Calculated properties

Task: estimate the MACE-MPA-0 (machine-learned potential) result for Ca2ZrSnO6 (#123) (at p = 8 GPa).
Answer: mean atomic volume 13.3 Å³/atom

Q: What does MACE-MPA-0 (machine-learned potential) give for tantalum nitride (TaN) (#194)?
A: The mean atomic volume is 10.9 Å³/atom.
Measurements on TaN (P63/mmc) find a volume of 9.89 Å³/atom (diffraction).

Task: estimate the DFT-PBEsol result for a sheet of ReSTe (on the lattice of NbSTe).
Answer: calculated band-gap energy 0.00 eV

Task: estimate the DFT-PBE result for YMn6Co6 (C2/m).
Answer: net spin moment 0.00 μ_B/atom

Task: estimate the CHGNet 0.3.0+D3(BJ) (machine-learned potential) result for indium monosulfide (InS) (#12) (+1% (010) biaxial strain) (remark: doubtful: it relaxed to a cell whose proportions differ from the given one's by over 8%).
Answer: total energy per atom referenced to zero strain 0.529 meV/atom and mean in-plane stress (negative in compression) 0.348 GPa

Q: What does PBE+D3(BJ) give for a sheet of BSb?
A: The CBM depth below vacuum is 4.19 eV.

Task: estimate the SCAN result for Li3Au (#225).
Answer: mean atomic volume 14.6 Å³/atom
In the lab, Li3Au (Fm-3m) shows a volume of 15.64 Å³/atom (diffraction).

Q: What does MACE-MPA-0 (machine-learned potential) give for SrZnAl2As (#156)?
A: The C44 is 5.74 GPa, the Poisson's ratio (Hill) is 0.399, the longitudinal acoustic velocity (polycrystalline average) is 3.609 km/s, the vt (polycrystal) is 1.480 km/s and the Debye temperature derived from elastic moduli is 174.0 K.

Task: estimate the PET-MAD-S 1.6 (machine-learned potential) result for CdAl2HfO6 (#164) (+3% (0001) biaxial strain).
Answer: total energy per atom referenced to zero strain 14.78 meV/atom and mean in-plane stress (negative in compression) 6.765 GPa

Q: What does DFT (LDA) give for In2TeSe (R3m)?
A: The mean atomic volume is 30.2 Å³/atom.

Q: What does DFT-PBEsol give for cubic iron disulfide?
A: The mean atomic volume is 12.6 Å³/atom.
Experiment gives it a volume of 13.24 Å³/atom (diffraction).

Task: estimate the DFT-PBE result for rock-salt zirconium nitride (+3% [111] uniaxial strain, lateral dimensions fixed).
Answer: mean density of states in a window of roughly ±0.2 eV centred on EF 0.343 states/eV per atom, ⟨vF⟩ 9.767 10⁵ m/s, total energy per atom referenced to zero strain 13.72 meV/atom and σ (uniaxial, tension positive) 11.51 GPa